Calculated properties

r2SCAN predicts that hexagonal boron nitride ((0001)-plane biaxial strain: -1.5%) (remark: doubtful) has a hole eff. mass (directional harmonic avg.) of 1.221 m_0.

PET-OMat-S (machine-learned potential) predicts that Li3Bi (space group P63/mmc) (+0.8% uniaxial strain along [11-20]) (remark: without LO-TO splitting) has a highest phonon wavenumber at q = 0 (without LO–TO splitting) of 389 cm^-1.

MACE-MPA-0 (machine-learned potential) predicts that ScLuO3 (space group R-3c) has a C44 of 59.17 GPa.

Measurements on In0.25Ga0.75N (alloy, P63mc) find a band gap of 2.55 eV (film, 105 nm, 295 K, optical transmission). PBE predicts that ordered In0.25Ga0.75N (space group P3m1) (ε_[0001] = -0.8%, uniaxial) has a calculated lowest direct bandgap of 0.460 eV.

PBEsol predicts that ZrNb3Si2Ge2 (space group Pmm2) has a mean density of states in a window of roughly ±0.2 eV centred on E_F of 0.547 states/eV per atom.

In experiments on SnTe (Fm-3m), the bulk modulus is 37.8 GPa (isotropic average of measured elastic constants). r2SCAN predicts that beta-tin monotelluride has a B_0 of 45 GPa.

r2SCAN gives ordered W0.75Mo0.25S2 (space group Imm2) ((010)-plane biaxial strain: +1%) a hole eff. mass (directional harmonic avg.) of 0.596 m_0.

optB88-vdW predicts that RuZrSr2O6 (space group I4/m) (ε_[001] = +0.8%, uniaxial) has a mean density of states in a window of roughly ±0.2 eV centred on E_F of 0.272 states/eV per atom, a spin polarization ratio near the Fermi energy of -95.35 % and a highest spin magnetic moment among all atomic sites of 1.397 Bohr magnetons.

LDA predicts that In3BAs4 (space group Pm) (ε_[010] = +4.5%, uniaxial) has an average volume per atom of 24.0 Å^3/atom.

rev-vdW-DF2 gives Janus MoSSe (with the lattice vectors of GeSSe) a C33 of 30.58 GPa and a C44 of 17.16 GPa.

PBE+D3(BJ) predicts that Cu7Al2Ga2 (space group P-6m2) (+3% uniaxial strain along [1-100]) has a mean density of states in a window of roughly ±0.4 eV centred on E_F of 0.230 states/eV per atom.

WC predicts that YCaAsS (space group P4/mmm) has a mean density of states in a window of roughly ±0.2 eV centred on E_F of 0.039 states/eV per atom.

r2SCAN+rVV10 gives Cd2MnS3 (space group I-4m2) an electron effective mass of 0.26 m_0.

PBEsol gives ScPO4 (scandium orthophosphate) (space group I-4) (with the lattice vectors of AlPO4) an average nearest-neighbor distance of 1.610 Å and a mean distance between the scandium site and the 4 closest atoms of 1.957 Å.

revPBE+D3(BJ)-ATM gives layered hexagonal scandium mononitride (-3% [0001] uniaxial strain, lateral dimensions fixed) a strain energy of 15.48 meV per atom and a uniaxial stress (tension positive) of -13.35 GPa.

PBEsol gives TaYBa2F12 (space group C222) (ε_[010] = -2%, uniaxial) a calculated lowest direct bandgap of 4.757 eV.

HSE06 gives VMoSSe3 (space group P3m1) a total magnetic moment per atom of 0.17 μ_B/atom.

When unstrained GaP (zincblende, F-43m) is measured, the smallest direct gap is 2.78 eV (300 K). HSE06 predicts that GaP (space group F-43m) (on the lattice of InP) has a calculated lowest direct bandgap of 0.508 eV.

PBEsol predicts that ordered Ge0.3Si0.7 (space group I-4m2) has an average volume per atom of 20.8 Å^3/atom.

PBE gives CuCo (space group P-3m1) a total magnetic moment per atom of 0.80 μ_B/atom.

PBE gives ordered Si0.5Ge0.5 (space group P-3m1) (+2.4% (11-20) biaxial strain, out-of-plane dimension fixed) an average nearest-neighbor distance of 2.455 Å, a shortest Si–X distance (X in the first shell) of 2.430 Å and a distance from Si to its farthest first-shell neighbor of 2.494 Å.

PBE gives Pt7IrGe2Si6 (space group Pm) (with the lattice vectors of IrNi7Ge2Si6) an average nearest-neighbor distance of 2.357 Å and a mean distance between the platinum site and the 10 closest atoms of 2.545 Å.

PBE gives In2BP3 (space group P3m1) an average volume per atom of 21.7 Å^3/atom.

PET-OMat-S+D3(BJ) (machine-learned potential) gives AgYSeTe (space group R3m) (remark: without LO-TO splitting) a highest phonon wavenumber at q = 0 (without LO–TO splitting) of 169 cm^-1.